DFT results

With HSE06, we obtain for tetragonal ScC$_2$O$_4$N$_2$H$_4$F [P4/n] a ΔE$_f$ of -1.50 eV per atom.
Calculations on orthorhombic NbGe [Cmcm] with r²SCAN yield a ρ$_{calc}$ of 8.22 g/cm3, an energy above the lowest-energy combination of other phases of 185 meV atom⁻¹, a cohesion energy of 5.43 eV per atom and a N(E$_F$) of 0.65 per eV per atom.
With r²SCAN+rVV10, we obtain for the (211) tetragonal RbAgSe$_2$ surface [P4/mbm] a surface energy of 0.35 J m-2.
Calculations on ZrTe3 [P21/m] with r²SCAN+D4, for the best-conducting or the mean polarisation (remark: above a zero of ε1 at 2.37 eV that is too damped to count) yield a lowest plasmon energy for the most conductive or the average polarisation of 16.97 eV.
Calculations on tetragonal Sc$_3$ZrRh$_4$SbTe$_3$ [P$\bar{4}$2m] with r²SCAN+rVV10 yield a ρ$_{calc}$ of 7.71 g/cm3, an energy above the lowest-energy combination of other phases of 10 meV atom⁻¹ and a cohesion energy of 5.49 eV per atom.
With r²SCAN, we obtain for tetragonal Er$_2$Cu$_2$In [P4/mbm] a ΔE$_f$ of -0.46 eV per atom.
Calculations on trigonal CdI [P$\bar{3}$m1] with DD-RSH-CAM with spin-orbit coupling yield a calculated band-gap energy of 3.09 eV.
Calculations on trigonal Mo$_2$Tc$_5$Ge$_2$ [P3m1] with r²SCAN yield a ρ$_{calc}$ of 10.60 g/cm3, a cohesion energy of 5.66 eV per atom and a N(E$_F$) of 0.693 per eV per atom.
Calculations on monoclinic Tl$_5$SrTiVS$_8$ [P2] with r²SCAN+rVV10 yield a shear modulus μ of 8 GPa and a Young modulus of 21 GPa.
Calculations on orthorhombic LaRh$_3$O$_6$ [Cmcm] with Boltzmann equation in r²SCAN yield a fractional contribution of intermode tunnelling to κ$_{ph}$ at T = 300 K from the phonon Boltzmann equation in r2SCAN of 1.29 %, a r2SCAN anisotropy ratio (max/min) of the lattice thermal conductivity κ$_L$ at 300 K of 4.1, a κ$_{lat}$ along the lowest-conductivity axis (T = 300 K, r²SCAN) of 8.48 W/mK, an average frequency-normalised phonon broadening at 300 K at the r2SCAN level of 0.6 % and an average κ$_L$ at 300 K (BTE, r2SCAN) of 23.86 W/mK.
With r²SCANh, we obtain for LaAgO2 [R-3m] a static dielectric constant of 11.1.
Calculations on monoclinic TiVO$_4$ [C2/m] with r²SCAN+U yield a ρ$_{calc}$ of 3.84 g/cm3 and an energy above the lowest-energy combination of other phases of 5 meV atom⁻¹.
With r²SCAN, we obtain for rhombohedral InB$_3$O$_6$ [R$\bar{3}$] a net magnetization of 0.00 μB per atom.
Calculations on hexagonal WSiC$_2$ [P6$_3$/mmc] with r²SCAN yield a net magnetization of 0.00 μB per atom.
With r²SCAN, we obtain for orthorhombic IrSi$_3$As$_3$ [Cmc2$_1$] a ρ$_{calc}$ of 6.35 g/cm3, an energy above the lowest-energy combination of other phases of 29 meV atom⁻¹ and a cohesion energy of 4.57 eV per atom.
Calculations on tetragonal V$_2$FeNiGe$_2$ [P$\bar{4}$m2] with r²SCAN yield a cell volume per atom of 13.8 Å³/atom.
With r²SCAN+rVV10, we obtain for the (11-23) surface of Co2AlRh3S8 [R-3m] a surface energy of 1.28 J m-2.
With r²SCAN, we obtain for monoclinic Sc$_3$Ga$_2$Al$_6$Ge [C2/m] a ΔE$_f$ of -0.46 eV per atom.
With HSE06, we obtain for monoclinic Cs$_2$Nd$_2$(SeO$_3$)(TeO$_3$)I$_4$ [Pm] a ρ$_{calc}$ of 4.88 g/cm3 and an energy above the lowest-energy combination of other phases of 75 meV atom⁻¹.
Calculations on rhombohedral Nb$_2$B$_2$C [R$\bar{3}$m] with linear response in r²SCAN yield an electron-phonon coupling constant λ of 1.06.
Calculations on orthorhombic LaGaO3 [Pnma] with HSE06 yield a calculated band-gap energy of 5.42 eV. In experiments on it, the band gap is 4.4 eV.
With r²SCAN+rVV10, we obtain for rhombohedral SnS [R3m] a ρ$_{calc}$ of 5.10 g/cm3, an energy above the lowest-energy combination of other phases of 88 meV atom⁻¹ and a cohesion energy of 3.70 eV per atom. In experiments on SnS (Pnma), the cohesive energy is 682 kJ/mol (heats of formation). In experiments on SnS (orthorhombic, Pnma), the density is 5.2 g/cm³.
With HSE06+D3, we obtain for rhombohedral Cu$_2$MnTe$_2$ [R$\bar{3}$m] a net magnetization of 0.00 μB per atom.
With Boltzmann equation in PET-MAD, on a structure that the potential relaxed and DFT didn't, we obtain for FeOs2GaAlSi3 [P-1] (temperature: 300) an orientationally averaged κ$_{ph}$ at T = 300 K from the BTE with MLIP force constants of 5.44 W/mK, a κ$_L$ along the highest-κ$_L$ direction (BTE, MLIP, 300 K) of 5.90 W/mK, a phonon thermal conductivity κ$_{ph}$ in the direction where it is lowest, from the Boltzmann equation with an ML potential at 300 K of 4.68 W/mK, a ratio of maximum to minimum directional lattice thermal conductivity at 300 K from the Boltzmann transport equation with a machine learning interatomic potential of 1.26, an isotropic average of κ$_l$ at 300 K in the absence of isotopic disorder (MLFF-based Boltzmann transport calculation) of 5.49 W/mK and an average phonon linewidth as a percentage of frequency at 300 K from a BTE calculation with a machine learning potential (MLP) of 1.13 %.